AlAsGaSb (space group P3m1, trigonal), neutral As on the Sb site, 36-atom cell, from the pure elements | MACE-MPA-0 (machine-learned potential) | formation energy: -0.5 eV
(0001) A-lanthanum sesquioxide surface, 12.4 Å film | revPBE (remark: doubtful: it includes the strain energy of another functional's geometry) | surface energy: 0.5 J/m2
gamma-dimagnesium silicate | PBE+D3(BJ) | formation energy: -2.9 eV/atom [measured: formation enthalpy = -2127 kJ/mol, or -3.1492 eV/atom (ringwoodite, 298 K)]
(001) GeNiTi surface (space group Pnma, orthorhombic), 10.5 Å film | PBE | surface energy: 2.3 J/m2
(001) anticotunnite sodium monosulfide surface, 12.5 Å film | HSE06@PBE | electron affinity: 1.8 eV
rutile-type zirconium(IV) oxide | HSE06 | calculated smallest direct gap: 5.238 eV [measured: ZrO2 (monoclinic, P21/c): smallest direct gap = 5.3 eV (electron energy loss spectroscopy)]
CdHgZnTe3 (space group Imm2), (010) surface, 6.7 Å film | PBEsol | mean distance to the nearest neighbour: 2.690 Å | distance between the film's outermost nuclei: 4.944 Å | shortest distance between two atoms: 2.587 Å
(11-20) C4Si3Sn surface (space group P3m1, trigonal), 4.8 Å film | PBEsol | mean distance to the nearest neighbour: 1.853 Å | distance between the film's outermost nuclei: 3.792 Å | shortest distance between two atoms: 1.765 Å
(11-20) Cl2KNa surface (space group R-3m, rhombohedral), 8.5 Å film | LDA | electron affinity: 2.1 eV
(110) BeO2Zn surface (space group I-42d, tetragonal), 9.0 Å film | PBE+D3(BJ) | electron affinity: 3.5 eV
zinc-blende GeSn, substitutional In impurity at the Sn site, 25% In | LDA | density of states within about 0.4 eV of the Fermi level: 0.299 states/eV per atom
CoPtAuCu (space group Pmm2) | SevenNet-0 (machine-learned potential) | formation energy: 0.0 eV/atom
BiBr3 (bismuth(III) bromide) (space group C2/m, monoclinic) | PBE+D3(BJ) | bulk modulus: 11 GPa
(100) rutile titanium(IV) oxide surface (space group P42/mnm, tetragonal), 11.5 Å film | r²SCAN | mean distance to the nearest neighbour: 1.883 Å | distance between the film's outermost nuclei: 11.11 Å | shortest distance between two atoms: 1.844 Å
Cl3PY2 (space group P4/mmm, tetragonal), substitutional Ge impurity at the P site, 1 in 4 | r²SCAN | lattice constant a: 5.582 Å | lattice constant c: 5.273 Å | mean distance from the doped site to its 4 nearest neighbours: 2.920 Å | change in volume per atom: 1.438 %
(010) C5HfTa2V2 surface (space group Immm, orthorhombic), 8.8 Å film | PBE | work function: 3.5 eV
NiRuSi2, (110)-oriented slab, about 8 Å thick, with V for the outermost Ru | PBE | work function: 4.5 eV
zinc-blende GaSb (space group F-43m), (110) surface, 13.2 Å film | PET-OMat-S (machine-learned potential) | surface energy: 0.4 J/m2
Co3Ge2SiTi3 (space group P-6, hexagonal) | MACE-MPA-0 (machine-learned potential) | elastic constant C44: 106.7 GPa
AuCu (space group P-6m2), (11-20) surface, 7.1 Å film | EAM (force field) | surface energy: 1.6 J/m2
Ca6O2PbSn (space group Fm-3m, cubic) | r2SCAN0 | calculated band gap: 1.2 eV
SrS, (001) film, about 9 Å thick, with Pb for the outermost Sr | PBE+D3(BJ) | ionization potential: 4.4 eV
ScNbO4 (scandium orthoniobate) (space group I41/a, tetragonal) | PBEsol | formation energy: -3.2 eV/atom
H4Li3Na (space group Pm-3m, cubic) | PW91 | formation energy: -0.3 eV/atom
chalcopyrite copper aluminium disulphide, neutral Cu self-interstitial, 32-atom cell, from the pure elements | r²SCAN (remark: doubtful: it includes the strain energy of another functional's geometry) | formation energy: 3.4 eV
(11-20) GeSeSnTe surface (space group R3m, rhombohedral), 6.3 Å film | PET-OMAD-S (machine-learned potential) | surface energy: 0.5 J/m2
I4NiPb (space group C2/m, monoclinic) | LDA | calculated band gap: 0.2 eV
(110) chalcopyrite cadmium silicon diarsenide surface (space group I-42d, tetragonal), 8.5 Å film | HSE06@PBE | calculated smallest direct gap: 1.476 eV [measured: bulk CdSiAs2 (chalcopyrite, I-42d): band gap = 1.55 eV (at Γ)]
AlIn3Sb4 (space group Amm2, orthorhombic) | PET-MAD-S 1.6 (machine-learned potential) | volume: 34 Å³/atom
tetragonal strontium hafnium oxide (space group I4/mcm, tetragonal) | PBEsol | electron effective mass: 0.62 m_e
Na2NbO6Ta (space group C2, monoclinic), neutral Na-site vacancy (site 2 of 2), 30-atom cell | r²SCAN | calculated widest gap near the Fermi level: 4.179 eV | calculated gap between filled and empty levels: 0.000 eV
(010) GeN4Si2 surface (space group P21/m, monoclinic), 7.4 Å film | LDA | ionization potential: 5.9 eV